## GaAl2N3 (Cm, No. 8)
DFT (PBE) results
lattice constant a: 11.58 Å
lattice constant b: 3.159 Å
lattice constant c: 7.477 Å
density: 4.165 g/cm³
mean distance to the nearest neighbour: 1.912 Å
β of the conventional cell: 104.9 °

## Nb (Im-3m), W substituting for Nb, 1 in 32
DFT (PBEsol) results
lattice constant a: 3.268 Å
mean distance from the doped site to its 8 nearest neighbours: 2.799 Å
change in volume per atom: -0.394 %

## ordered W0.5Mo0.5O3 (Cmcm, No. 63), Nb_W defect, 1-in-4 replacement
DFT (PBEsol) results
lattice constant a: 7.565 Å
lattice constant b: 7.901 Å
lattice constant c: 7.532 Å
mean distance from the doped site to its 5 nearest neighbours: 1.930 Å
change in volume per atom: 0.901 %

## L12 Fe3Pd
DFT (PBEsol) results
lattice constant a: 3.669 Å
density: 9.211 g/cm³
mean distance to the nearest neighbour: 2.594 Å
shortest distance between two atoms: 2.594 Å
experiment: a = 3.818 Å (diffraction)

## TaW2MoS8 (Pmm2), As substituting for S (next to 2 Ta and 1 W), 1 in 16
r2SCAN+D3(BJ) results
lattice constant a: 3.210 Å
lattice constant b: 12.36 Å
lattice constant c: 5.563 Å
mean distance from the doped site to its 3 nearest neighbours: 2.575 Å
change in volume per atom: 0.773 %

## Sc5InN6 (P2/m, No. 10)
DFT (PBEsol) results
lattice constant a: 5.508 Å
lattice constant b: 3.185 Å
lattice constant c: 7.778 Å

## ZrNBr, C_N defect in a sheet, 1-in-8 replacement
DFT-LDA results
lattice constant a: 3.563 Å
lattice constant b: 4.092 Å
height between the outermost atoms: 5.892 Å
mean distance from the doped site to its 4 nearest neighbours: 2.149 Å
change in area per atom: 0.476 %

## MgCd5Se5Te (Cm, No. 8), Zn_Cd defect (site 2 of 5), 1-in-15 replacement
DFT (PBEsol) results
lattice constant a: 14.31 Å
lattice constant b: 4.328 Å
lattice constant c: 12.16 Å
mean distance from the doped site to its 4 nearest neighbours: 2.478 Å
change in volume per atom: -1.254 %

## LiRuGa4 (P4/mmm, No. 123), Zn_Li defect, 1-in-4 replacement
DFT (PBE) results
lattice constant a: 4.438 Å
lattice constant c: 5.376 Å
mean distance from the doped site to its 10 nearest neighbours: 2.647 Å
change in volume per atom: 0.910 %

## YAlO3 (Imma), Ti substituting for Y, 1 in 8
DFT (PBE) results
lattice constant a: 5.254 Å
lattice constant b: 7.500 Å
lattice constant c: 5.237 Å
mean distance from the doped site to its 5 nearest neighbours: 2.132 Å
change in volume per atom: -0.681 %

## ordered In0.25Ga0.25Al0.5N (Cm, No. 8)
DFT (PBE) results
lattice constant a: 11.95 Å
lattice constant b: 3.253 Å
lattice constant c: 5.660 Å
β of the conventional cell: 117.7 °

## 6H-ZnS
DFT (PBEsol) results
lattice constant a: 3.790 Å
lattice constant c: 18.59 Å
experiment: a = 3.82, c = 18.71 Å (6H)